PBE gives CsCaInSe3 [Cmcm] a calculated minimum direct band gap of 1.40 eV.
r2SCAN+rVV10 gives La3Mo4O16F [P-1] a calculated minimum direct band gap of 4.00 eV.
HSE06 predicts that Ag$_{2}$BaSiS$_{4}$ [I$\bar{4}$2m] has a calculated minimum direct band gap of 2.58 eV. Experimentally, Ag2BaSiS4 (I-42m) has a smallest direct gap of 2.7 eV (powder, diffuse reflectance).
r²SCAN gives Ruddlesden–Popper K$_{2}$SrTa$_{2}$O$_{7}$ a calculated minimum direct band gap of 3.06 eV.
HSE06 gives Cs$_{2}$LiInF$_{6}$ [P6$_{3}$mc] a calculated minimum direct band gap of 7.68 eV.
HSE06 predicts that MgC2 [C2/c] has a calculated minimum direct band gap of 4.81 eV.
HSE06 gives IrTeBr [F-43m] a calculated minimum direct band gap of 1.66 eV.
HSE06 predicts that beta-HfNBr [R-3m] has a calculated minimum direct band gap of 3.49 eV.